When tetragonal VRuCoAl (P4mm) is calculated with PET-OMat-S (machine-learned potential), the bulk elastic modulus is 198 GPa. We ran PET-OMat-S+D3(BJ) (machine-learned potential) on C18H10I2N2O4 (P21/c) and found that its mean atomic volume is 11 Å^3/atom. As measured, it has a volume of 12.44 Å³/atom (293 K, diffraction). We ran r²SCAN on LaYSc2O6 (P4/mmm) and found that its computed bandgap is 3.0 eV. We ran PBEsol+SOC on monoclinic PdTe5 (C2/m) and found that its DOS near E_F (about ±0.2 eV) is 0.207 states/eV per atom. When monoclinic SrCaAl2O5 (Cm) is calculated with sX-LDA, the optical absorption threshold at 10 per micron is 6.222 eV, the reflectance at 589 nm is 8.766 %, the index of refraction n for 589 nm light is 1.841, the optical extinction coefficient at a wavelength of 589 nm is 0.000, the index of refraction n for 193 nm light is 2.194 and the optical extinction coefficient at a wavelength of 193 nm is 0.197. We ran HSE on beta-CuGaO2 (-0.8% uniaxial strain along [001]) and found that its optical absorption threshold at 10 per micron is 2.721 eV, its reflectance at 589 nm is 15.96 %, its index of refraction n for 589 nm light is 2.277, its optical extinction coefficient at a wavelength of 589 nm is 0.313, its index of refraction n for 193 nm light is 1.918 and its optical extinction coefficient at a wavelength of 193 nm is 0.715. When MgAg2TeSe4 (Cmmm) is calculated with WC (remark: doubtful: it includes the strain energy of another functional's geometry), the relative energy vs. the Imma ordering with 46% heteroatomic pairs is 99.87 meV per atom. We ran GGA-PBEsol on orthorhombic LaCoIr (Imma) (at 5 GPa) (remark: without LO-TO splitting) and found that its highest optical phonon frequency at Γ is 238 cm⁻¹. We ran PBEsol+D3 on orthorhombic Ag3PS4 (Pmn2_1) (-3.6% uniaxial strain along [010]) and found that its average electron effective mass is 0.22 m0. When Ti2TaNbRu2Al10 (I4/mmm) is calculated with GAM, the mean atomic volume is 15 Å^3/atom. When orthorhombic ScNbZr2Ti4As4 (Amm2) is calculated with HSEsol, the computed bandgap is 0.0 eV. We ran HISS on monoclinic LaCe2Sn3Bi6 (C2/m) (+3% uniaxial strain along [010], other dimensions held) and found that its DOS near E_F (about ±0.4 eV) is 0.718 states/eV per atom. We ran HSE on ilmenite-type ZnTiO3 (R-3) (+2% biaxial strain in the (0001) plane) and found that its computed smallest valence-to-conduction band gap at the same k-point is 4.811 eV, its E_strained − E_unstrained is 10.26 meV per atom and its mean biaxial stress (tension positive) is 8.410 GPa. When unstrained ZnTiO3 (R-3) is measured, the band gap is 3.1 eV. We ran r²SCAN-L on Zr4PdPt3Ge4 (Pm) (remark: doubtful: it includes the strain energy of another functional's geometry) and found that its heat of formation is -0.9 eV per atom. We ran PBEsol+SOC on rhombohedral Zn2SbMn3O8 (R-3m) (remark: not the ground state) and found that its total magnetic moment per atom is 1.0 μB per atom. We ran r²SCAN on Cu2BiSbS2Cl4 (Amm2) and found that its average electron effective mass is 0.46 m0. When a sheet of NbSe2Cl2 (+2% uniaxial strain in its plane, at right angles to a shortest lattice vector) is calculated with r²SCAN, the VBM depth below vacuum is 5.5 eV. We ran rVV10 on C10H8ClN3 (P-1) and found that its lowest Γ-point phonon frequency excluding acoustic modes (imaginary reported as negative) is 31.75 cm⁻¹. We ran r²SCAN on tetragonal Ba8LaYO10 (P4) and found that its DOS near E_F (about ±0.4 eV) is 0.215 states/eV per atom. When dimorphite (As4S3) (Pnma) is calculated with SCAN, the average electron effective mass is 1.09 m0. When tetragonal SmTi2AlN (P4/mmm) (at 4.5 GPa) is calculated with SevenNet-0 (machine-learned potential), the mean atomic volume is 17 Å^3/atom. We ran r²SCAN+D3(BJ) on orthorhombic C8O4Te2 (Pnnm) (+3% biaxial strain in the (001) plane, other dimensions held) and found that its computed bandgap is 1.0 eV. When rhombohedral ZnMn2TiO6 (R3) is calculated with GGA-PBEsol, the mean atomic volume is 10 Å^3/atom. When tetragonal Co4LiGaGe2 (P4/mmm) is calculated with r²SCAN, the mean atomic volume is 11 Å^3/atom.